KGaSnSe4 (I222, #23) by GGA-PBE => lattice constant a 6.532 Å, unit-cell parameter b 8.542 Å, lattice parameter c 8.501 Å
Cs2Hg6S7 (P42nm) by r2SCAN+D4 => lattice constant a 14.069 Å, lattice parameter c 4.188 Å [expt.: a = 13.958, c = 4.159 Å (tetragonal)]
OsGe2 (C2/m, #12) by r2SCAN0 => lattice constant a 8.927 Å, unit-cell parameter b 3.074 Å, lattice parameter c 7.665 Å, lattice parameter β 119.19 °
ordoñezite (ZnSb2O6) by rev-vdW-DF2 => lattice constant a 4.718 Å, lattice parameter c 9.403 Å [expt.: a = 4.66, c = 9.24 Å (tetragonal)]
full-Heusler Ni2HfSn (Fm-3m) by LAK => lattice constant a 6.314 Å [expt.: a = 6.237 Å (AlCu2Mn type, powder)]
RhGe (Pnma, #62) by LDA => lattice constant a 5.607 Å, unit-cell parameter b 3.261 Å, lattice parameter c 6.360 Å [expt.: a = 5.704, b = 3.215, c = 6.504 Å (orthorhombic MnP-type, Pnma setting, single crystal X-ray diffraction, on the paper's own axes)]
vacancy-ordered double perovskite Cs2TeBr6 by revPBE+D3 => lattice constant a 11.066 Å [expt.: a = 10.869 Å (powder, synchrotron X-ray diffraction)]
rutile FeF2 (P4_2/mnm, #136) by MS2 => lattice constant a 4.670 Å, lattice parameter c 3.331 Å [expt.: a = 4.67, c = 3.3 Å (rutile type)]
Pb3BiV3O12 (Cc, #9) by GGA-PBE => lattice constant a 10.987 Å, unit-cell parameter b 15.547 Å, lattice parameter β 125.33 °
Sr2Si5N8 (Pmn21) by LAK => lattice constant a 5.723 Å, unit-cell parameter b 6.850 Å, lattice parameter c 9.352 Å
GaNb4S8 (F-43m) by RPBE => lattice constant a 10.171 Å [expt.: a = 9.987 Å (50 K, diffraction)]
CsErZnSe3 (Cmcm) by BEEF-vdW => lattice constant a 4.186 Å, unit-cell parameter b 16.345 Å, lattice parameter c 10.989 Å [expt.: a = 4.117, b = 15.816, c = 10.857 Å (153 K, diffraction, on the paper's own axes)]
Rb2CuVS4 (Fddd) by revPBE+D3 => lattice constant a 5.388 Å, unit-cell parameter b 13.195 Å, lattice parameter c 23.081 Å [expt.: a = 5.448, b = 13.31, c = 23.431 Å (293 K, diffraction, on the paper's own axes)]
α-BeSO4 by AM05 => lattice constant a 4.601 Å, lattice parameter c 6.949 Å [expt.: a = 4.49, c = 6.9 Å (diffraction)]
cubic Laves phase LuAl2 (Fd-3m, #227) by rVV10 => lattice constant a 7.729 Å [expt.: a = 7.744 Å (powder XRD)]
wurtz-stannite Cu2MgSiS4 by MS2 => lattice constant a 7.536 Å, unit-cell parameter b 6.393 Å, lattice parameter c 6.168 Å [expt.: a = 7.563, b = 6.448, c = 6.179 Å (single crystal, single-crystal X-ray diffraction, on the paper's own axes)]